{"compound": "Ca23ZnSn4O32 (calcium zinc tin oxide)", "space_group": "Cmmm, orthorhombic", "method": "r2SCANh", "magnetic moment [Bohr magnetons per atom]": 0.0}
{"compound": "Y4Zr3O12 (yttrium zirconium oxide)", "space_group": "P1, triclinic", "method": "HSE06", "ΔHf [eV per atom]": -3.7}
{"compound": "Tl2CdTe2", "space_group": "C2/c", "system": "no spin", "method": "r2SCAN", "ΔHf [eV per atom]": -0.4}
{"compound": "TeSe4", "space_group": "Cc, monoclinic", "method": "HSE06", "calculated smallest direct band-gap energy Eg,dir [eV]": 1.31, "calculated band gap including spin-orbit coupling [eV]": 1.11, "observed": "TeSe4 (amorphous): optical gap = 1.48 eV (film, 298 K, Tauc plot); Te0.2Se0.8 (alloy, P3121): band gap = 1.53 eV (film, transmittance and reflectance)"}
{"compound": "LaRhGe3 (lanthanum rhodium germanide)", "space_group": "I4mm, tetragonal", "method": "r2SCAN", "average volume per atom [Å3/atom]": 20}
{"compound": "Gd3(BO3)2(OH)3", "space_group": "Cc", "method": "HSE06", "calculated smallest direct band-gap energy Eg,dir [eV]": 7.12, "calculated band gap including spin-orbit coupling [eV]": 6.88}
{"compound": "La12Bi3NbO28 (lanthanum bismuth niobium oxide)", "space_group": "P2/m, monoclinic", "system": "no spin", "method": "r2SCANh", "ρ [g/cm³]": 6.82}
{"compound": "PtGaSn intermetallic", "space_group": "P4/nmm, tetragonal", "method": "r2SCAN+rVV10", "ρ [g/cm³]": 10.74, "formation energy ΔEcp relative to the most competing phases [meV/atom]": 21, "crystal binding energy relative to isolated atoms [eV per atom]": 4.69, "DOS at the Fermi level [per eV per atom]": 0.29}
{"compound": "monoclinic tantalum ditelluride", "space_group": "C2/m, monoclinic", "method": "r2SCAN+rVV10", "elongation of the equilibrium crystal shape": 1.03, "particle flatness (Wulff model)": 2.38, "area fraction of the dominant facet family in the Wulff shape [%]": 47, "average surface energy of the equilibrium crystal shape [J/m2]": 0.38, "energy of formation of a 5 nm nanocrystal [eV per atom]": -0.330, "equilibrium crystal shape (ECS) sphericity Ψ": 0.79}
{"compound": "CuGe2P3", "space_group": "Cc, monoclinic", "method": "HSE06", "calculated smallest direct band-gap energy Eg,dir [eV]": 1.09, "observed": "CuGe2P3 (E1, F-43m): optical gap = 0.9 eV (powder, 300 K, diffuse reflection)"}
{"compound": "SrCu2GeS4", "space_group": "P3221", "system": "(10-11) surface", "method": "r2SCAN", "adsorption energy of intact H2 (r²SCAN) [eV]": -0.12}
{"compound": "TaV2C (tantalum vanadium carbide)", "space_group": "P4/nmm, tetragonal", "system": "(001) surface, slab: large", "method": "r2SCAN", "O adsorption energy (r2SCAN) [eV]": -2.679}
{"compound": "Tl3AsSe4", "space_group": "Pnma, orthorhombic", "system": "(010) surface", "method": "band alignment in G0W0 (on r2SCAN's bands)", "G0W0 ionization potential [eV]": 5.52, "one-shot GW electron affinity at the most stable facet [eV]": 3.88}
{"compound": "LaAg(CO3)2", "space_group": "Pmc2_1, orthorhombic", "method": "r2SCAN+rVV10", "average volume per atom [Å3/atom]": 12}
{"compound": "ThOs4B4 (thorium osmium boride)", "space_group": "P4_2/n, tetragonal", "method": "r2SCAN", "magnetic moment [Bohr magnetons per atom]": 0.0}
{"compound": "ZnHfF6 (zinc hafnium fluoride)", "space_group": "Fm-3m, cubic", "method": "HSE06", "calculated smallest direct band-gap energy Eg,dir [eV]": 9.24}
{"compound": "HoCuW2O8 (holmium copper tungsten oxide)", "space_group": "P2/c, monoclinic", "method": "r2SCAN", "ΔHf [eV per atom]": -2.5}
{"compound": "Be2SeS", "space_group": "P-4m2", "method": "DD-r2SCANH with spin-orbit coupling", "difference between the lowest direct and fundamental band gaps (E_dir − Eg) in DD-r2SCANH [eV]": 0.23}
{"compound": "CsAu3S2 (cesium gold sulfide)", "space_group": "P-3m1, trigonal", "method": "r2SCAN", "magnetic moment [Bohr magnetons per atom]": 0.0}
{"compound": "Zr3Al3C", "space_group": "Fd-3m", "method": "r2SCAN", "average energy of a set of vacancies [eV]": 1.78}
{"compound": "Li4Ta3NbO12 (lithium tantalum niobium oxide)", "space_group": "R3, rhombohedral", "method": "HSE06", "calculated band gap including spin-orbit coupling [eV]": 5.13, "observed": "LiNb0.25Ta0.75O3 (alloy, R3c): band gap = 4.18 eV (diffuse reflectance)"}
{"compound": "Ti2MnFe3 intermetallic", "space_group": "P6_3/mmc, hexagonal", "system": "(10-11) surface", "method": "r2SCAN", "surface formation energy [J/m2]": 2.6}
{"compound": "FeSi4P4", "space_group": "P1, triclinic", "system": "(11-1) surface, no spin", "method": "r2SCAN", "remark": "may be polar", "surface formation energy [J/m2]": 1.3}
{"compound": "Bi2Ge2Se5", "space_group": "P-3m1, trigonal", "method": "HSE06", "calculated smallest direct band-gap energy Eg,dir [eV]": 0.62}
{"compound": "K4Zr5O12 (potassium zirconium oxide)", "space_group": "P-3m1, trigonal", "method": "HSE06", "calculated band-gap energy [eV]": 4.6}
{"compound": "Ca3Zr2O7 (calcium zirconium oxide)", "space_group": "Cmc2_1, orthorhombic", "method": "r2SCAN", "shear modulus of elasticity [GPa]": 74, "Young's modulus E [GPa]": 189}
{"compound": "IrZnIn intermetallic", "space_group": "Pnma, orthorhombic", "system": "(101) surface", "method": "r2SCAN", "WF [eV]": 4.1}
{"compound": "β-Zr2N2S", "method": "HSE06", "calculated band-gap energy [eV]": 1.4, "observed": "Zr2N2S (P63/mmc): optical gap = 2.9 eV (film, nanostructure, 99 nm, ellipsometry)"}
{"compound": "Tc2FeCo intermetallic", "space_group": "F-43m, cubic", "method": "r2SCAN", "ΔHf [eV per atom]": 0.1}
{"compound": "CdInF5 (cadmium indium fluoride)", "space_group": "C2/c, monoclinic", "method": "r2SCAN", "average volume per atom [Å3/atom]": 16}
{"compound": "manganese disilicide", "space_group": "P4/mmm, tetragonal", "system": "(101) surface", "method": "r2SCAN", "H adsorption energy (r2SCAN) [eV]": -0.46, "S adsorption energy (r2SCAN) [eV]": -1.45, "E_ads(H) − E_ads(S) (r2SCAN) [eV]": 0.99}
{"compound": "Zr2Tc", "space_group": "Cmcm", "method": "r2SCAN", "average volume per atom [Å3/atom]": 20}